SrZn2 in P6/mmm, no. 191; PBEsol; electronic DOS in a window of about ±0.2 eV centered on the Fermi energy 0.720 states/eV per atom; mean carrier speed at the Fermi energy 5.790 10⁵ m/s; intraband plasma frequency ωp (isotropic average) 5.916 eV; in-plane Drude plasma frequency 6.215 eV; c-axis unscreened plasma energy 5.269 eV; direction-averaged ρλ 10.28 10⁻¹⁶ Ω m²
Hf3Sb2 in R-3m; PBEsol; electronic DOS in a window of about ±0.2 eV centered on the Fermi energy 0.713 states/eV per atom
ordered Zr0.5Ti0.5As in R-3m, no. 166; PBEsol; electronic DOS in a window of about ±0.2 eV centered on the Fermi energy 0.617 states/eV per atom; mean carrier speed at the Fermi energy 4.374 10⁵ m/s; G_Hill 66.67 GPa; Young's modulus E in the Hill approximation 170.3 GPa; elastic stiffness c11 213.3 GPa; elastic stiffness c12 68.16 GPa
BaSc2Ag3 in P4/mmm, no. 123; WC; electronic DOS in a window of about ±0.2 eV centered on the Fermi energy 0.793 states/eV per atom
Y2Zr3Zn2 in R3m, no. 160, on the lattice of La2Zr3Zn2; r2SCAN (remark: doubtful: the average over energy may be far from the value at the Fermi level itself, and can even change the other way); electronic DOS in a window of about ±0.2 eV centered on the Fermi energy 0.634 states/eV per atom
Ag2AuIn in P4/mmm, on the lattice of Pd2AuIn; HSE06; electronic DOS in a window of about ±0.2 eV centered on the Fermi energy 0.215 states/eV per atom; mean carrier speed at the Fermi energy 13.94 10⁵ m/s
TiNiPd2 in P4/mmm, no. 123, at 6 GPa; r²SCAN+rVV10; electronic DOS in a window of about ±0.2 eV centered on the Fermi energy 0.396 states/eV per atom; mean carrier speed at the Fermi energy 2.442 10⁵ m/s
LaCu2Ga2 in I4/mmm; PBEsol; electronic DOS in a window of about ±0.2 eV centered on the Fermi energy 0.588 states/eV per atom; elastic stiffness c11 170.7 GPa; elastic stiffness c12 41.23 GPa; elastic stiffness c13 78.95 GPa; elastic stiffness c33 122.4 GPa; elastic stiffness c44 -2.85 GPa
NiCuAl in Imma; HSE06; electronic DOS in a window of about ±0.2 eV centered on the Fermi energy 0.345 states/eV per atom
YRe2Ga2C in P4/mmm, on the lattice of YMn2Ga2C; SCAN+rVV10; electronic DOS in a window of about ±0.2 eV centered on the Fermi energy 0.413 states/eV per atom
Pd2Ga3 in P-3m1, no. 164; r²SCAN-L; electronic DOS in a window of about ±0.2 eV centered on the Fermi energy 0.283 states/eV per atom
CaMgRh2Ge2 in P-3m1; r2SCAN; electronic DOS in a window of about ±0.2 eV centered on the Fermi energy 0.533 states/eV per atom; intraband plasma frequency ωp (isotropic average) 4.800 eV; in-plane Drude plasma frequency 5.429 eV; c-axis unscreened plasma energy 3.190 eV; direction-averaged ρλ 12.90 10⁻¹⁶ Ω m²; product of resistivity and electron mean free path in the ab plane 10.83 10⁻¹⁶ Ω m²
NbNiCo4 in F-43m, no. 216, on the lattice of NbIrCo4; HSE06; electronic DOS in a window of about ±0.2 eV centered on the Fermi energy 0.649 states/eV per atom; DOS spin polarization near EF -57.06 %; largest local magnetic moment (spin contribution) 2.146 μ_B
MnCu4In in F-43m, no. 216; WC; electronic DOS in a window of about ±0.2 eV centered on the Fermi energy 0.314 states/eV per atom; DOS spin polarization near EF 37.19 %; largest local magnetic moment (spin contribution) 3.977 μ_B; vs expt.: MnCu4In (P63mc): ordered moment 4.5 μB (for Mn, at 22 K, by neutron diffraction)
ScIrRh6 in Fm-3m, no. 225; vdW-DF-C09; electronic DOS in a window of about ±0.2 eV centered on the Fermi energy 0.915 states/eV per atom
AuInBi in P63mc; r²SCAN+rVV10; electronic DOS in a window of about ±0.2 eV centered on the Fermi energy 0.462 states/eV per atom
LaNiGa5 in P4/mmm, no. 123; WC; electronic DOS in a window of about ±0.2 eV centered on the Fermi energy 0.416 states/eV per atom
HfTaNbC3 in P3m1, +2.4% biaxial strain in the (11-20) plane; TPSS; electronic DOS in a window of about ±0.2 eV centered on the Fermi energy 0.299 states/eV per atom
Sc6Sn2N in Fm-3m; r2SCAN; electronic DOS in a window of about ±0.2 eV centered on the Fermi energy 1.036 states/eV per atom
RhCuAl6 in Cmmm; TASK; electronic DOS in a window of about ±0.2 eV centered on the Fermi energy 0.351 states/eV per atom
HfNbCAl in P63mc, no. 186; r2SCAN; electronic DOS in a window of about ±0.2 eV centered on the Fermi energy 0.295 states/eV per atom
MgRuPdIn in F-43m, no. 216; r²SCAN+D3(BJ); electronic DOS in a window of about ±0.2 eV centered on the Fermi energy 0.387 states/eV per atom; mean carrier speed at the Fermi energy 6.070 10⁵ m/s
Ti3Cu in P4/mmm, no. 123; PBEsol; electronic DOS in a window of about ±0.2 eV centered on the Fermi energy 0.890 states/eV per atom; G_Hill 54.80 GPa; Young's modulus E in the Hill approximation 143.9 GPa; elastic stiffness c11 204.2 GPa; elastic stiffness c12 65.96 GPa; elastic stiffness c13 111.0 GPa
TiW2Sb in P42/mmc, no. 131; r²SCAN+D3(BJ); electronic DOS in a window of about ±0.2 eV centered on the Fermi energy 0.480 states/eV per atom
B2 NiMn, +1.6% uniaxial strain along [110], other dimensions held; r2SCAN; electronic DOS in a window of about ±0.2 eV centered on the Fermi energy 0.519 states/eV per atom; mean carrier speed at the Fermi energy 4.226 10⁵ m/s; DOS spin polarization near EF -38.02 %; largest local magnetic moment (spin contribution) 3.896 μ_B; E_strained − E_unstrained 2.790 meV/atom; uniaxial stress (tension positive) 4.626 GPa
Ga4AlN4As in I-4m2, no. 119; HISS+SOC; electronic DOS in a window of about ±0.2 eV centered on the Fermi energy 0.025 states/eV per atom
MnCo2Pd in P4mm, no. 99; AM05+SOC; electronic DOS in a window of about ±0.2 eV centered on the Fermi energy 0.793 states/eV per atom; largest local magnetic moment (spin contribution) 3.378 μ_B; maximum absolute site-resolved orbital moment m_orb 0.083 μ_B
LaY4Cu in P4/mmm; HSEsol+SOC; electronic DOS in a window of about ±0.2 eV centered on the Fermi energy 1.171 states/eV per atom
BaCd2AgZn in I4mm, no. 107; HSE06; electronic DOS in a window of about ±0.2 eV centered on the Fermi energy 0.556 states/eV per atom
Ni4AgSb in C2/m; r2SCAN; electronic DOS in a window of about ±0.2 eV centered on the Fermi energy 0.813 states/eV per atom
BaLa2Se3 in P-3m1; HSE06; electronic DOS in a window of about ±0.2 eV centered on the Fermi energy 0.311 states/eV per atom
Ba2CuO3 in Immm, no. 71, +1.5% biaxial strain in the (001) plane, other dimensions held; PBEsol; electronic DOS in a window of about ±0.2 eV centered on the Fermi energy 0.117 states/eV per atom; E_strained − E_unstrained 4.530 meV/atom; direction-averaged in-plane stress σip (positive for tension) 2.805 GPa